DFT results

| Formula | Symmetry | System | Method | Remark | Result | measured |
|---|---|---|---|---|---|---|
| trigonal O3Y2 | P-3m1, trigonal | using the La2O3 cell parameters | PBEsol | without LO-TO splitting | highest optical phonon frequency at Γ 419 cm^-1 | unstrained O3Y2 (Ia-3): highest zone-centre phonon = 592 cm⁻¹ (powder, Raman) |
| NbTe2 | - | 2D form | PBEsol+SOC | - | DOS near E_F (about ±0.2 eV) 1.043 states/eV per atom | - |
| hexagonal ordered In0.5Ga0.5S0.5Se0.5 | P-6m2, hexagonal | +0.75% (0001) biaxial strain | HSE06@PBE | - | calculated bandgap energy 1.12 eV | - |
| cubic Cl6K2Sn | Fm-3m, cubic | uniaxial strain ε = +1.2% along [110] | r2SCAN | - | electron effective mass 0.41 m₀ | - |
| trigonal Al6CoNiRu | P3m1, trigonal | - | PBEsol | - | ΔE_f -0.31 eV atom⁻¹ | - |
| tetragonal HfN3TiV | I4mm, tetragonal | +1% (001) biaxial strain | PBEsol | - | DOS near E_F (about ±0.2 eV) 0.540 states/eV per atom; E(ε) − E(0) 4.142 meV/atom; ⟨σ_∥⟩ (tension positive) 6.799 GPa | - |
| orthorhombic ordered In0.25Ga0.5Al0.25Sb | Pmm2, orthorhombic | (100) in-plane biaxial strain of -2.25%, no out-of-plane cell relaxation | HSE06@PBE | - | calculated bandgap energy 0.93 eV | - |
| InCu2Sb | P-6m2 | - | SevenNet-0 (machine-learned potential) | - | G_VRH 15.61 GPa; Hill-averaged Young's modulus 43.80 GPa; elastic stiffness c11 93.42 GPa; elastic stiffness c12 74.93 GPa; elastic stiffness c13 56.34 GPa; elastic stiffness c33 115.1 GPa | - |
| trigonal Al3AsP2 | P-3m1, trigonal | +2% (0001) biaxial strain | LDA | - | DOS near E_F (about ±0.2 eV) 0.347 states/eV per atom | - |
| rhombohedral AlO6Y3 | R3, rhombohedral | (0001) in-plane biaxial strain of +1.6%, no out-of-plane cell relaxation | PBEsol | - | E(ε) − E(0) 8.066 meV/atom; ⟨σ_∥⟩ (tension positive) 6.613 GPa | - |
| paraelectric LiNbO3 | - | +1.5% (0001) biaxial strain | PBEsol | - | E(ε) − E(0) 3.957 meV/atom; ⟨σ_∥⟩ (tension positive) 3.888 GPa | - |
| trigonal ordered BaZr0.5Ti0.5Se3 | P-3m1, trigonal | 1.5 GPa | PBEsol | - | DOS near E_F (about ±0.2 eV) 0.318 states/eV per atom | - |
| monoclinic Bi3SbTe6 | C2/m, monoclinic | - | PET-OMat-S+D3(BJ) (machine-learned potential) | - | ΔE_f -0.20 eV atom⁻¹ | - |
| B2 LiPd | - | - | LDA | - | volume per atom 12.1 A^3/atom | volume = 13.19 Å³/atom (diffraction) |
| monoclinic Co2FeMn | P2/m, monoclinic | - | PBE | - | shortest Fe nearest-neighbour distance 2.446 Å; maximum first-shell Fe–neighbour separation r_max 2.476 Å | - |
| trigonal ordered WS0.5Se1.5 | P3m1, trigonal | - | PBE | - | calculated bandgap energy 0.80 eV | - |
| tetragonal O2PbSeSn | P4/mmm, tetragonal | - | PBEsol | - | ρ 8.037 g/cm^3; average nearest-neighbor distance 2.351 Å; unit-cell edge length a 4.125 Å; c-axis lattice parameter 5.305 Å; average of the 4 shortest interatomic distances from the Sn site 2.063 Å | - |
| MnFe4Co2 | Fmm2 | - | PBE | - | maximum first-shell Fe–neighbour separation r_max 2.467 Å | - |
| tetragonal O6Sr2VZr | P4/mmm, tetragonal | +1.5% (001) biaxial strain | PBE | - | volume per atom 13.3 A^3/atom | - |
| monoclinic MnTe3Zn2 | Cm, monoclinic | - | PBE | - | max. atomic spin moment m_s 4.149 Bohr magnetons | - |
| trigonal C2InV | P3m1, trigonal | uniaxial strain ε = -1% along [0001] | PET-MAD-S 1.6 (machine-learned potential) | - | E(ε) − E(0) 0.774 meV/atom; uniaxial stress (+ tensile, − compressive) -1.706 GPa | - |
| L12 Cu3Pd | Pm-3m, cubic | -1% (111) biaxial strain | PET-OMAD-S (machine-learned potential) | - | volume per atom 12.1 A^3/atom | unstrained Cu3Pd (Pm-3m): volume = 12.56 Å³/atom (diffraction) |
| cubic ordered K0.5Na0.5ZnF3 | Fm-3m, cubic | - | PET-OMAD-S (machine-learned potential) | - | volume per atom 13.0 A^3/atom | - |
| cubic Ge2O6ScTa | Fm-3m, cubic | - | PW91 | - | volume per atom 13.0 A^3/atom | - |
| monoclinic Al2As5In4Sb | Cm, monoclinic | +1% (100) biaxial strain | PET-OMAD-S (machine-learned potential) | - | volume per atom 27.7 A^3/atom | - |
| C15 ZrV2 | Fd-3m | -1% biaxial strain in the (110) plane | SevenNet-l3i5 (machine-learned potential) | - | E(ε) − E(0) 0.235 meV/atom; ⟨σ_∥⟩ (tension positive) -0.280 GPa | - |
| trigonal Hf2NbS8Zr | P-3m1, trigonal | (0001) in-plane biaxial strain of -3%, no out-of-plane cell relaxation | PBE+D3(BJ) | - | calculated bandgap energy 0.00 eV | - |
| trigonal Mo3Pd2RuSi3 | P3m1, trigonal | - | PBE | - | ΔE_f 0.05 eV atom⁻¹ | - |
| tetragonal NbRu4Ta2W | P4mm, tetragonal | - | PET-MAD-S 1.6 (machine-learned potential) | - | bulk modulus K 213 GPa | - |
| trigonal ordered Sn0.8Ge0.2SSe | P3m1, trigonal | - | PBE+D3(BJ) | - | ΔE_f -0.37 eV atom⁻¹ | - |
| monoclinic Cr6O16Sr4W | C2, monoclinic | - | r2SCAN | - | total magnetic moment per atom 0.00 μB/atom | - |
| monoclinic ordered Hf0.5Zr0.5Si | P21/c, monoclinic | - | PET-OMAD-S (machine-learned potential) | - | volume per atom 17.0 A^3/atom | - |